We ran r²SCAN+rVV10 on ordered KBr0.8Cl0.2 (space group I4/m) and found that its G-modulus is 9 GPa and its elastic modulus (E) is 24 GPa.
When the (0 0 1) surface of Ta4N5 (space group I4/m) is calculated with r2SCAN (remark: on (001), O next to Ta, H to N and Ta), the ΔE‡_diss(H2O*, r²SCAN) is 0.16 eV and the DFT-r2SCAN transition-state energy for bond cleavage in H2O is -0.686 eV.
Experiment gives Sr2SiS4 (P21/m) an optical gap of 4.35 eV (roughly, the onset of absorption, at an unstated temperature, by diffuse reflectance, on a powder). When Sr2SiS4 (space group Pnma) is calculated with HSE06, the computed E_g is 4.2 eV.
When Sn2Te3 (space group Pnma) is calculated with r²SCAN+rVV10, the crystal density is 6.30 g/cm^3, the formation energy with respect to competing phases is 43 meV atom⁻¹, the atomization energy per atom is 3.08 eV/atom and the D(E_F) is 0.12 per eV per atom.
When Cr7TcN16 (space group P-6m2) is calculated with r2SCAN, the mean atomic volume is 8 Å^3/atom.
We ran r2SCAN on wollastonite (CaSiO3) (space group P-1) and found that its G-modulus is 51 GPa and its elastic modulus (E) is 131 GPa.
We ran HSE06 with spin-orbit coupling where it matters, averaged at 300 K, over all directions on Ba2SiTe4 (space group P21/m) and found that its direction-averaged hole mass from HSE06 is 0.46 mₑ.
When the (1 1 0) surface of Nb5As4 (space group I4/m) is calculated with the study of adsorption in HSE06+D4 (starting from r²SCAN's structures), the H* adsorption energy ΔE_ads (hybrid DFT, HSE06+D4) is 0.01 eV, the S* adsorption energy ΔE_ads (hybrid DFT, HSE06+D4) is -1.31 eV and the hydrogen adsorption energy minus sulfur adsorption energy using HSE06 with the D4 dispersion correction is 1.32 eV.
We ran r2SCAN on Sc10As3Se3 (space group P-62m) and found that its G-modulus is 54 GPa and its elastic modulus (E) is 135 GPa.
We ran r²SCAN+rVV10 on the (11-29) surface of SeF6 (space group R-3) and found that its surface energy γ is 0.1 J m-2.
When the (010) surface of LuNiRu (space group Imma) (no spin) is calculated with r2SCAN, the surface energy γ is 2.1 J m-2.
We ran r2SCAN on CsCd4As3 (space group P4/mmm) and found that its enthalpy of formation is -0.4 eV/atom.
When the (1 1 0) surface of Ta2NbIr (space group Fm-3m) is calculated with r2SCAN, the surface energy γ is 2.7 J m-2.
We ran HSE06 on Ag8GaAl7O16 (space group P-3m1) and found that its enthalpy of formation is -1.9 eV/atom.
We ran r2SCAN on ordered LiI0.2Cl0.8 (space group R-3m) and found that its G-modulus is 20 GPa and its elastic modulus (E) is 48 GPa.
When Y4BiTe3 (space group I4/mmm) is calculated with r²SCAN+rVV10, the enthalpy of formation is -1.5 eV/atom.
In the lab, Sr2Ti6O13 (C2/m) shows a volume of 12.38 Å³/atom (diffraction). When Sr2Ti6O13 (space group C2/m) is calculated with r2SCAN, the mean atomic volume is 12 Å^3/atom.
We ran r2SCAN on the (001) surface of SrZr5O11 (space group P21/c) and found that its surface energy γ is 1.2 J m-2.
When an interstitial Al atom (Al_{i}) in EuMgPd (space group Pnma) is calculated with r2SCAN (remark: with one Pd atom pushed out of its site, with the framework broken), the binding energy for single-Al insertion is -1.30 eV.
We ran HSE06 on Sc2TeSe2 (space group Immm) and found that its magnetic moment per atom is 0.0 μ_B/atom.
Measurements on LaWN3 (R3c) find a smallest direct gap of 2.2 eV (powder) and a band gap of 1.2 eV (powder). We ran HSE06+D3 on rhombohedral LaWN3 and found that its computed min. direct gap is 2.17 eV, its computed electronic band gap E_g with SOC included is 1.84 eV, its crystal density is 9.74 g/cm^3 and its formation energy with respect to competing phases is -97 meV atom⁻¹.
When ordered Hf0.875Ti0.125O2 (space group P1) is calculated with HSE06, the computed electronic band gap E_g with SOC included is 4.89 eV, the crystal density is 9.73 g/cm^3 and the formation energy with respect to competing phases is 46 meV atom⁻¹.
When a neutral Ag vacancy in Y2AgTe (space group Cmcm) is calculated with r²SCAN+rVV10, the change in total cell magnetization due to one vacancy is 1.07 Bohr magnetons.
We ran the study of doping limits (r²SCAN, against HSE06's band edges) on Al2CTe (space group I-42d) and found that its E_C − E_F at the n-type doping limit is -1.60 eV, its p-type pinning energy relative to the VBM is 0.59 eV and its max(n-type doping limit below CBM, p-type doping limit above VBM) is 0.59 eV.